AlInO₃(112̄0) (R3c), 7.8 Å thick film by DFT (LDA) → calculated VBM–CBM gap 1.56 eV
CdZn₃S₄ (Amm2) by HSE06+D3(BJ)-ATM → calculated VBM–CBM gap 3.05 eV [experiment: Cd0.25Zn0.75S (alloy, P63mc): band gap = 3.2 eV (film, optical absorption)]
Cd₆SeSTe₄ (Cm) by LAK → calculated VBM–CBM gap 0.96 eV
LiZn(110) (Pm3̄m), 12.9 Å thick film by DFT-PBEsol → calculated VBM–CBM gap 0.00 eV
NbFeSb (F-43m) by DFT-PBE → calculated VBM–CBM gap 0.54 eV [experiment: band gap = 0.41 eV (room-temperature FTIR reflectance)]
chalcopyrite CuAlSe2 (I-42d), (110) surface, 4.0 Å film by r2SCAN+D3(BJ)-ATM → calculated VBM–CBM gap 2.94 eV [experiment: bulk CuAlSe2 (I-42d): band gap = 2.67 eV (295 K)]
Ga2NAs (P3m1), (11-20) surface, 3.6 Å film by RPBE → calculated VBM–CBM gap 2.08 eV
GaN(101̄0), 13.9 Å thick film by HSE06@PBE → calculated VBM–CBM gap 2.66 eV [experiment: bulk GaN (P63mc): band gap = 3.44 eV (direct)]
GeSSe (P3m1), nanosheet, 1-layer-thick film by PBEsol0 → calculated VBM–CBM gap 1.36 eV
Al₂GaAs₃(112̄0) (P3m1), 4.0 Å thick film by PBE0@PBE → calculated VBM–CBM gap 3.16 eV
half-Heusler ScAuSn (F-43m) by DFT-r2SCAN → calculated VBM–CBM gap 0.22 eV
In₄AlSb₅ (Cm) by DFT-r2SCAN → calculated VBM–CBM gap 0.39 eV
SrCaTi₂O₆ (Fm3̄m) by DFT-HSE06 → calculated VBM–CBM gap 3.37 eV
monoclinic KO₃Cl (P2₁/m) by HSE06@PBE → calculated VBM–CBM gap 7.23 eV [experiment: band gap = 8.0 eV (reflection and photoemission yield spectra)]
rhombohedral Sb₂Se₃ (R3̄m), nanosheet, 1-layer-thick film by HSE06+D3(BJ) → calculated VBM–CBM gap 1.04 eV [experiment: bulk Sb2Se3 (phase not stated): band gap = 1.2 eV (direct, approximate value)]
MgSn(100) (Pmmn), 8.9 Å thick film by DFT (LDA) → calculated VBM–CBM gap 0.00 eV
Ga₂TeSe, nanosheet by HSEsol → calculated VBM–CBM gap 1.94 eV
TlAlPAs (P3m1), (11-20) surface, 6.2 Å film by HSE06+D3(BJ) → calculated VBM–CBM gap 1.05 eV
LaPt5 (Cmmm) by DFT-r2SCAN → calculated VBM–CBM gap 0.00 eV [experiment: LaPt5 (CaCu5 type, P6/mmm): band gap = 0 eV (a metal, no gap)]
MoAlSi (P3₂12) by DFT-PBEsol → calculated VBM–CBM gap 0.00 eV
GeBi₂Se₄ (R3m), nanosheet, number of layers: 2 by HSE03 → calculated VBM–CBM gap 0.00 eV
6R-PbI2 (R-3m) by PBE+D3(BJ) → calculated VBM–CBM gap 2.22 eV [experiment: PbI2 (P-3m1): band gap = 2.55 eV]
rock salt SrSe(110), 8.8 Å thick film by PBE0@PBE → calculated VBM–CBM gap 3.47 eV [experiment: bulk SrSe (NaCl type, Fm-3m): optical gap = 3.73 eV (300 K, absorption edge)]
FeGa₃ (P4₂/mnm) by DFT-PBEsol → calculated VBM–CBM gap 0.43 eV
PtPdSe₂Te₂, nanosheet by PBE0@PBE → calculated VBM–CBM gap 2.72 eV
HfTaTe₄ (P2/m), nanosheet, number of layers: 3 by r2SCAN+rVV10 → calculated VBM–CBM gap 0.00 eV
Hf2ZrTiS8 (P2/m), sheet, 3 layers by DFT-HSE06 → calculated VBM–CBM gap 1.51 eV
corundum-type In₂O₃(0001), 9.7 Å thick film by HSE06@PBE → calculated VBM–CBM gap 2.81 eV [experiment: bulk In2O3 (corundum type, R-3c): band gap = 3.0 eV (approximate)]
InGaSe₂ (Cm) by PBE0@PBE → calculated VBM–CBM gap 1.71 eV
hcp Li(0001), 15.0 Å thick film by revPBE → calculated VBM–CBM gap 0.00 eV [experiment: bulk Li (phase not stated): band gap = 0 eV (a metal, no gap)]
InGa₃AlAs₅(010) (Cm), 6.2 Å thick film by HSE06@PBE → calculated VBM–CBM gap 0.96 eV
Sr₂HfSiO₆(110) (Fm3̄m), 8.2 Å thick film by HSE06@PBE → calculated VBM–CBM gap 2.77 eV